Calculated properties

At the r2SCAN level, InZnSbO5 (Cmc2_1, no. 36) shows a volume per atom of 13 Å³ per atom. According to HSE06, ordered PtSe0.5S0.5 (P-4m2, no. 115) has a volume per atom of 20 Å³ per atom. At the HSE06 level, Ti8Al15AuO40 (Pm, no. 6) shows a volume per atom of 10 Å³ per atom. According to HSE06, ordered Ga0.5Al1.5O3 (P2_1/c, no. 14) has a volume per atom of 10 Å³ per atom. When Cr2B3 (Cmcm) is measured, the volume is 8.10 Å³/atom (diffraction). According to r2SCAN, Cr2B3 (Cmcm, no. 63) has a volume per atom of 8 Å³ per atom. At the r2SCAN+U level, ordered Ba0.5Ca0.5F2 (I4_1/amd, no. 141) shows a volume per atom of 16 Å³ per atom. According to r2SCAN+U, MgV2Si4O11HF (P1, no. 1) has a volume per atom of 12 Å³ per atom. According to r2SCAN+rVV10, BaLi2GeTe4 (I-42m, no. 121) has a volume per atom of 32 Å³ per atom. According to r2SCAN, Ac2SbN (P2_1/m, no. 11) has a volume per atom of 30 Å³ per atom. At the r2SCAN+U+rVV10 level, TaCuO4 (Imma, no. 74) shows a volume per atom of 10 Å³ per atom. At the r2SCAN+rVV10 level, BiInHf2Ti4O16 (P2/c) shows a volume per atom of 11 Å³ per atom. According to r2SCAN, TaGe (P213) has a volume per atom of 17 Å³ per atom. According to r2SCAN, Ga2Zn3IrNi6C (Pmmm, no. 47) has a volume per atom of 12 Å³ per atom. According to r2SCAN, Zn3Li2K2S5 (I-4, no. 82) has a volume per atom of 22 Å³ per atom. According to r2SCAN, NbNa2Si4O11 (I4/m, no. 87) has a volume per atom of 13 Å³ per atom. At the r2SCAN level, Zr3KN4 (R-3m, no. 166) shows a volume per atom of 14 Å³ per atom.